HSE06+BSE gives scheelite SrWO4 (I41/a) a binding energy of the first direct exciton of 1.859 eV, a lowest optically allowed excitonic transition energy of 4.588 eV and a refractive index at λ = 589 nm from the Bethe–Salpeter equation of 1.938. As measured, SrWO4 (I41/a) has a refractive index of 1.8618 (at 589 nm, in the basal plane).
HSE06 hybrid DFT predicts that CuAl₂S₃I (Cm) (under uniaxial strain of +1.5% in the [100] direction) has a longest center-to-vertex distance in the I coordination polyhedron of 2.688 angstrom and an average transverse strain of -0.269 %.
r2SCAN+D3(BJ) gives SrIn₂O₄ (R3̄m) a second-order elastic constant C33 of 216.9 GPa, a second-order elastic constant C44 of 37.80 GPa and a ν_H of 0.364.
rev-vdW-DF2 predicts that PbB₂O₃F₂ (P31m) has a theoretical bandgap of 5.30 eV.
HSE12 predicts that Ca₂RuBiO₆ (C2/m) has a largest local magnetic moment (spin contribution) of 2.246 μ_B.
HSE06 hybrid DFT gives B1 YN (under uniaxial strain of +2% in the [001] direction) a theoretical minimum direct band gap of 1.531 eV, a strain energy E_s of 4.950 meV/atom and a uniaxial stress σ (positive in tension) of 5.262 GPa. Experiment gives unstrained YN (Fm-3m) a smallest direct gap of 1.45 eV (powder, optical absorption edge).
r2SCAN meta-GGA predicts that orthorhombic antiperovskite Sr₃SiO (+0.75% shear, axes [100] and [010]) has a theoretical minimum direct band gap of 0.592 eV. In the lab, Sr3SiO (Pnma) shows an optical gap of 0.84 eV (from a Tauc plot for a direct gap, at room temperature, by diffuse reflectance, on a pressed powder).
HSE06 hybrid DFT predicts that In₂AlGa₅P₆As₂ (Pm) has a theoretical minimum direct band gap of 1.721 eV.
HSE06 hybrid DFT predicts that RbHgNO3Cl2 (P63/mmc) (on the lattice of CsHgNO3Cl2) has a theoretical bandgap of 4.79 eV.
rev-vdW-DF2 gives HfH₄ (C2/c) (pressurized to 2 GPa) a N(E) within ~0.2 eV of E_F of 0.058 states/eV per atom.
TM predicts that Ti2FeN (P63/mmc) (on the lattice of Hf2FeN) has a N(E) within ~0.2 eV of E_F of 0.887 states/eV per atom, a spin polarisation of the electronic states near the Fermi level of -6.51 % and a largest local magnetic moment (spin contribution) of 2.333 μ_B.
r2SCAN meta-GGA gives NaCl (R3m) (lattice fixed to that of AgCl) a direction-averaged hole mass m_h (harmonic mean) of 2.067 m_0.
r2SCAN meta-GGA gives ordered Nb₀.₅Ta₀.₅Co₅ (P312) (pressurized to 1.5 GPa) a lattice constant a of 4.416 angstrom, a c lattice constant of 8.286 angstrom, a ρ of 10.24 g cm⁻³, a mean nearest-neighbor separation of 2.499 angstrom and a ⟨d_NN⟩ (Ta site, 12-fold coordination) of 2.552 angstrom.
DFT (PBEsol) gives Ag₂CdSiS₂Se₂ (C2) (remark: doubtful) an average ε_∞ of 8.033 and a directionally averaged long-wavelength refractive index of 2.834.
DFT (PBEsol) gives Bi₂Te₃ (R3̄c) a direction-averaged hole mass m_h (harmonic mean) of 0.704 m_0. When Bi2Te3 (R-3m) is measured, the hole mass is 0.2 m_e (300 K).
HSE06 hybrid DFT gives Ba₄CoAu (C2/m) a formation enthalpy of 0.07 eV atom⁻¹.
DFT (PBEsol) predicts that MoCo5 (Cmmm) (on the lattice of FeCo5) has a compression modulus of 265 GPa.
PET-OMat-S (machine-learned potential) predicts that NiCo₄Pd (P3m1) (remark: without LO-TO splitting) has an ω_max(Γ) of 281 1/cm.
r2SCAN+rVV10 gives Lu₂Co₃NiSi₄ (C222) a N(E) within ~0.4 eV of E_F of 0.565 states/eV per atom.
HSE06 hybrid DFT predicts that Fe3Sn (P63/mmc) has a net magnetic moment μ of 2.18 μ_B/atom. In the lab, Fe3Sn (P63/mmc) shows a net moment of 1.7 μB/atom (at 2 K, by SQUID magnetometry, on a single crystal).
SevenNet-l3i5 (machine-learned potential) predicts that Fe₂Ni₃Ge (P3̄m1) has a formation enthalpy of -0.13 eV atom⁻¹.
r2SCAN+D3(BJ) gives stibnite Sb₂S₃ a theoretical minimum direct band gap of 1.430 eV. Experimentally, it has a smallest direct gap of 1.72 eV (single crystal, optical absorption).
HSE06 hybrid DFT predicts that Sr2In3GaO8 (R-3m) has a theoretical bandgap of 3.28 eV.
HSE06 hybrid DFT gives InGaMgSe₄ (R3m) a mean atomic volume of 26.0 Å^3/atom.